DFT results

MS2 predicts that RuRhAl₂ (Fm-3m) has a volume of 13.2 Å³ per atom.

GGA-PBE predicts that MgSnO₂ (Pmm2) has a volume of 19.5 Å³ per atom.

GGA-PBEsol predicts that Co₂Ni₂GeSi₃ (Pm) (+2% axial strain in the [001] direction) has a volume of 12.0 Å³ per atom.

GGA-PBE gives Al₃PAs₂ (Imm2) a volume of 22.7 Å³ per atom.

GGA-PBE predicts that GeSn₃O₈ (P-4m2) has a volume of 13.4 Å³ per atom.

LDA predicts that Na₂Bi₂S₃Se (Imm2) has a volume of 23.1 Å³ per atom.

rev-vdW-DF2 predicts that W₃MoSe₈ (P-6m2) (+1% axial strain in the [11-20] direction) has a volume of 20.7 Å³ per atom.

GGA-PBE predicts that ScPb₂NbO₆ (Pmm2) has a volume of 14.4 Å³ per atom.

BLYP gives Ba2TiSnO6 (Pmm2) a volume of 14.6 Å³ per atom.

PET-OMat-S (machine-learned potential) predicts that WMoGe2Si2 (P4mm) (+1% uniaxial strain along [110]) has a volume of 14.6 Å³ per atom.

GGA-PBE predicts that Ba₂SrTi₃O₉ (Cmmm) (at p = 20 GPa) has a volume of 11.7 Å³ per atom.

Experiment gives NbC (Fm-3m) a volume of 11.16 Å³/atom (diffraction). LDA gives NbC (P-6m2) a volume of 11.2 Å³ per atom.